DD-r²SCANH gives orthorhombic K₂TlPO₄ [Imm2] a calculated direct gap Eg,dir of 6.669 eV.
r²SCAN0 predicts that orthorhombic IrBiTe [Pca2₁] has a calculated direct gap Eg,dir of 1.701 eV.
hybrid DFT (HSE06) gives monoclinic Ga₂Al₄N₃As₃ [Cm] (ε = +1.6% along [100], all other strain components zero) (remark: doubtful: this method may have relaxed the cell to another structure than the given one) a calculated direct gap Eg,dir of 0.553 eV, a ΔE vs. the undeformed cell of -1.655 meV per atom and an axial stress under uniaxial loading (tensile positive) of -3.571 GPa.
hybrid DFT (HSE06) predicts that monoclinic Mg₂HfO₄ [C2/m] has a calculated direct gap Eg,dir of 5.517 eV.
DFT (r2SCAN) gives trigonal K₂AgIrH₆ [P-3m1] a calculated direct gap Eg,dir of 3.064 eV.
DD-RSH-CAM gives rhombohedral BaB₂GeO₆ [R-3] a calculated direct gap Eg,dir of 8.874 eV.
WC gives trigonal Cs₂LiGaCl₆ [P-3m1] a calculated direct gap Eg,dir of 3.402 eV.
hybrid DFT (HSE06) predicts that tetragonal TlInSeCl₆ [I-4] (ε = -2.4% along [001], all other strain components zero) has a calculated direct gap Eg,dir of 3.062 eV.
TASK gives monoclinic GaAl₃N₄ [Pm] a calculated direct gap Eg,dir of 5.002 eV. Experiment gives Al0.75Ga0.25N (alloy, wurtzite, P63mc) a band gap of 5.25 eV (film, 300 K, deep-UV photoluminescence).
evGW0@PBEsol gives monoclinic K₂YBiS₄ [P2/m] (+2.25% strain applied along the [100] axis) a calculated direct gap Eg,dir of 3.373 eV.
DFT-PBEsol gives B3 zinc monoxide a calculated direct gap Eg,dir of 0.578 eV. When it is measured, the band gap is 3.27 eV (zinc blende).
hybrid DFT (HSE06) predicts that orthorhombic hafnium zirconate [Pmn2₁] (+3% strain applied along the [100] axis) has a calculated direct gap Eg,dir of 4.973 eV.